{"compound": "orthorhombic FeIn2", "space_group": "Fmmm, orthorhombic", "method": "DFT-LDA", "remark": "not the ground state", "net spin moment [μ_B/atom]": 0.00}
{"compound": "SrGa2H2", "space_group": "P-3m1", "method": "HSEsol", "calculated band gap [eV]": 0.00}
{"compound": "monoclinic Cu2ZnSiS2Te2", "space_group": "C2, monoclinic", "system": "+0.75% biaxial strain in the (001) plane", "method": "GGA-PBEsol", "volume [A^3/atom]": 21.5}
{"compound": "rhombohedral LaPd2Ga", "space_group": "R-3m, rhombohedral", "method": "DFT-LDA", "volume [A^3/atom]": 19.6}
{"compound": "CsRb2MgBr5", "space_group": "Immm", "system": "+1.5% biaxial strain in the (100) plane", "method": "HSE06 hybrid DFT", "calculated band gap [eV]": 4.94}
{"compound": "CsCl-type LiPd", "space_group": "Pm-3m, cubic", "system": "+3% biaxial strain in the (111) plane", "method": "HSE06 hybrid DFT", "electronic DOS in a window of about ±0.2 eV centered on the Fermi energy [states/eV per atom]": 0.167, "average Fermi velocity [10⁵ m/s]": 13.74, "ΔE vs. the undeformed cell [meV per atom]": 9.325, "average in-plane stress (tensile positive) [GPa]": 3.773}
{"compound": "monoclinic scandium orthovanadate", "space_group": "P2/c, monoclinic", "method": "PET-MAD-S 1.6+D3(BJ) (machine-learned potential)", "remark": "without LO-TO splitting", "highest optical phonon frequency at Γ [cm^-1]": 844, "measured": "ScVO4 (I41/a): highest zone-centre phonon 826.1 cm⁻¹ (powder, Raman)"}
{"compound": "orthorhombic Y2Sc2AlN5", "space_group": "Immm, orthorhombic", "method": "GGA-PBEsol", "remark": "doubtful: the gap is so narrow that the bands may be inverted", "harmonic average of the effective mass of holes over crystal directions [m₀]": 0.379}